compound  space group  system  theory  result  experimental value
uzonite (tetraarsenic pentasulfide)  -  1 GPa  PBE0-1/3  calculated Eg^dir 3.904 eV  -
tetragonal silicon(IV) sulfide  I-42d, tetragonal  -1.6% biaxial strain parallel to (001)  PBE0-1/3  calculated Eg^dir 5.575 eV; strain energy Es 1.134 meV atom⁻¹; direction-averaged in-plane stress σip (positive for tension) -0.455 GPa  -
CaGa2Sb2O7  R32  -  RS-DDH  calculated Eg^dir 5.541 eV  -
lithium azide  I4/mcm, tetragonal  -  DD-RSH-CAM  calculated Eg^dir 6.414 eV  -
FeSi-type RuSi  P213  +2.25% biaxial strain in the (001) plane, other dimensions held  TPSS  calculated Eg^dir 0.322 eV  unstrained RuSi (P213): band gap 0.31 eV (activated resistivity)
ZnTe  P6422  -  GLLB-SC  calculated Eg^dir 0.814 eV  ZnTe (F-43m): band gap 2.26 eV (bulk)
AuGaSe2  C2  on the lattice of AuInSe2  DFT (PBEsol)  calculated Eg^dir 0.747 eV  -
Sr2AsI  R-3m, rhombohedral  uniaxial [1-100] strain of +1.5%  DD-PBE0+SOC  calculated Eg^dir 2.645 eV  -
strontium magnesium sulfide Sr5MgS6  C2/m, monoclinic  uniaxial [010] strain of -2.4%  HSE06 hybrid DFT  calculated Eg^dir 3.999 eV; strain energy Es 3.787 meV atom⁻¹; applied uniaxial stress (σ > 0 for tension) -1.967 GPa  -
AuAlS2  P2/c  +1.5% uniaxial strain along [001]  DD-PBE0  calculated Eg^dir 2.257 eV  -
In5GaP4Sb2  C222  +1% uniaxial strain along [010], other dimensions held  B1WC  calculated Eg^dir 0.519 eV  -
stannite copper cadmium germanium selenide  I-42m, tetragonal  uniaxial [100] strain of +1.6%  HSE12s  calculated Eg^dir 1.135 eV; strain energy Es 0.823 meV atom⁻¹; applied uniaxial stress (σ > 0 for tension) 0.720 GPa  unstrained Cu2CdGeSe4 (α, stannite type, I-42m): band gap 1.29 eV
RbKBr2F2  Cmcm, orthorhombic  under biaxial strain of +3% in the (100) plane, other dimensions fixed  HISS  calculated Eg^dir 4.057 eV  -
barium yttrium zinc selenide BaY2ZnSe5  I4/mcm, tetragonal  -  r2SCAN meta-GGA  calculated Eg^dir 1.000 eV  -
La4N2S3  C2/c, monoclinic  under uniaxial strain of +3% in the [010] direction, other dimensions fixed  HSE06 hybrid DFT  calculated Eg^dir 2.653 eV  -
TiO2-II  Pbcn  -1% biaxial strain in the (001) plane  HSE06 hybrid DFT  calculated Eg^dir 4.208 eV  unstrained TiO2 (anatase, I41/amd): smallest direct gap 3.5 eV
Au4Se4Br3Cl  P1, triclinic  -  HLE16  calculated Eg^dir 0.708 eV  -
GeSi2  I4_1/amd, tetragonal  -  DFT-LDA  calculated Eg^dir 0.371 eV  -
KNaTeBr6  P312, trigonal  uniaxial [11-20] strain of +0.5%  HSE06 hybrid DFT  calculated Eg^dir 3.310 eV  -
GeSi3  P2/m, monoclinic  -  HSE12  calculated Eg^dir 1.400 eV  -
aurous cyanide  R3m, rhombohedral  -  GW (G₀W₀@r²SCAN)  calculated Eg^dir 5.675 eV  -
ferroelectric orthorhombic hafnium dioxide  -  -  HSE06 hybrid DFT  calculated Eg^dir 6.298 eV  HfO2 (phase not stated): smallest direct gap 5.9 eV
rubidium rhodium hydride Rb3RhH6  Fm-3m, cubic  -  HSE06 hybrid DFT  calculated Eg^dir 4.562 eV  -
Zn5STe4  R3m, rhombohedral  sheared by +3.38% between the [11-20] and [0001] axes  DD-r²SCANH  calculated Eg^dir 1.658 eV  -